* MgZn<sub>4</sub>SeTe<sub>4</sub> (space group No. 44): GGA-PBE unit-cell parameter a 4.354 Å, cell parameter along the b axis 4.356 Å, c-axis length 30.80 Å, ρ 4.975 g/cc, average distance from each atom to its closest neighbor 2.646 Å, smallest first-neighbour distance of magnesium 2.782 Å
* shandite Ni<sub>3</sub>Pb<sub>2</sub>S<sub>2</sub>: r²SCAN unit-cell parameter a 5.633 Å, c-axis length 13.60 Å, ρ 8.725 g/cc, average distance from each atom to its closest neighbor 2.349 Å, smallest first-neighbour distance of sulfur 2.167 Å, maximum first-shell bond length around sulfur 2.167 Å [measured: a = 5.576, c = 13.658 Å (β, shandite, 298 K, natural specimen, X-ray diffraction), density = 8.867 g/cm³ (shandite, β, 298 K, X-ray density)]
* Sr<sub>2</sub>HfTiO<sub>6</sub> (space group No. 83): GGA-PBEsol unit-cell parameter a 5.598 Å, c-axis length 4.046 Å, ρ 6.516 g/cc, average distance from each atom to its closest neighbor 2.107 Å
* TiMn<sub>2</sub> (space group No. 194), biaxial ε<sub>∥</sub> = -0.75%, (0001) plane: r²SCAN unit-cell parameter a 4.664 Å, c-axis length 7.823 Å, ρ 7.110 g/cc, average distance from each atom to its closest neighbor 2.441 Å, smallest first-neighbour distance of titanium 2.737 Å, maximum first-shell bond length around titanium 2.926 Å [measured: unstrained TiMn2 (hP12, P63/mmc): a = 4.82 Å]
* Rb2MgNiF6 (space group R-3m): PBE+U unit-cell parameter a 5.961 Å, c-axis length 29.32 Å
* SnGeSiN<sub>4</sub> (space group No. 6), under uniaxial strain of -0.5% in the [100] direction: GGA-PBEsol unit-cell parameter a 7.908 Å, cell parameter along the b axis 3.125 Å, c-axis length 8.109 Å, ρ 5.148 g/cc, average distance from each atom to its closest neighbor 1.828 Å, smallest first-neighbour distance of germanium 1.814 Å
* SrCaRu2O6 (space group I-42m), -0.8% biaxial strain in the (001) plane: r²SCAN unit-cell parameter a 5.410 Å, c-axis length 8.008 Å, ρ 6.034 g/cc, average distance from each atom to its closest neighbor 2.077 Å, smallest first-neighbour distance of oxygen 1.969 Å, maximum first-shell bond length around oxygen 2.002 Å
* GaAlAsSb (space group No. 160), under uniaxial strain of +0.5% in the [0001] direction: GGA-PBEsol unit-cell parameter a 4.169 Å, c-axis length 20.60 Å, ρ 4.714 g/cc, average distance from each atom to its closest neighbor 2.518 Å, smallest first-neighbour distance of arsenic 2.478 Å, maximum first-shell bond length around arsenic 2.520 Å
* LiSbS<sub>2</sub> (space group No. 15), biaxial ε<sub>∥</sub> = +0.5%, (100) plane: GGA-PBEsol unit-cell parameter a 7.587 Å, cell parameter along the b axis 7.634 Å, c-axis length 6.682 Å, ρ 4.037 g/cc, average distance from each atom to its closest neighbor 2.615 Å, smallest first-neighbour distance of lithium 2.669 Å [measured: LiSbS2 (C2/c): a = 8.021, b = 7.924, c = 6.699 Å (293 K, powder X-ray diffraction, on the paper's own axes)]
* BaCrSb<sub>2</sub> (space group No. 139), under uniaxial strain of -0.75% in the [001] direction: GGA-PBE unit-cell parameter a 4.421 Å, c-axis length 24.88 Å, ρ 5.913 g/cc, average distance from each atom to its closest neighbor 3.044 Å, smallest first-neighbour distance of antimony 2.746 Å, maximum first-shell bond length around antimony 3.126 Å
* AgCoO<sub>2</sub> (silver cobalt oxide) (space group No. 194): GGA-PBE unit-cell parameter a 2.892 Å, c-axis length 24.81 Å, ρ 7.346 g/cc, average distance from each atom to its closest neighbor 1.979 Å
* Li<sub>2</sub>MnF<sub>6</sub> (lithium hexafluoromanganate(IV)) (space group No. 163): GGA-PBE unit-cell parameter a 4.999 Å, c-axis length 9.016 Å, ρ 3.111 g/cc, average distance from each atom to its closest neighbor 1.890 Å, smallest first-neighbour distance of manganese 1.835 Å, maximum first-shell bond length around manganese 1.835 Å
* C14 Laves phase TiFe<sub>2</sub> (space group No. 194), biaxial ε<sub>∥</sub> = -0.8%, (0001) plane: LDA unit-cell parameter a 4.550 Å, c-axis length 7.607 Å, ρ 7.770 g/cc, average distance from each atom to its closest neighbor 2.388 Å, smallest first-neighbour distance of titanium 2.671 Å, maximum first-shell bond length around titanium 2.813 Å [measured: unstrained TiFe2 (MgZn2 type, P63/mmc): a = 4.779, c = 7.76 Å]
* SnGeSi<sub>2</sub>O<sub>8</sub> (space group No. 5), under uniaxial strain of +0.8% in the [100] direction: r²SCAN unit-cell parameter a 7.173 Å, cell parameter along the b axis 7.075 Å, c-axis length 7.178 Å, ρ 3.424 g/cc, average distance from each atom to its closest neighbor 1.660 Å, smallest first-neighbour distance of silicon 1.623 Å
* PdWS3Se (space group P3m1), at 4.5 GPa: rev-vdW-DF2 unit-cell parameter a 3.328 Å, c-axis length 10.99 Å, ρ 7.330 g/cc, average distance from each atom to its closest neighbor 2.417 Å, smallest first-neighbour distance of tungsten 2.433 Å, maximum first-shell bond length around tungsten 2.436 Å
* alpha-cristobalite-like carbon dioxide, biaxial ε<sub>∥</sub> = -3.6%, (001) plane: GGA-PBEsol unit-cell parameter a 3.884 Å, c-axis length 5.721 Å, ρ 3.388 g/cc, average distance from each atom to its closest neighbor 1.378 Å, smallest first-neighbour distance of oxygen 1.378 Å, maximum first-shell bond length around oxygen 1.395 Å [measured: unstrained CO2 (solid, Pa-3): density = 1.56 g/cm³ (solid)]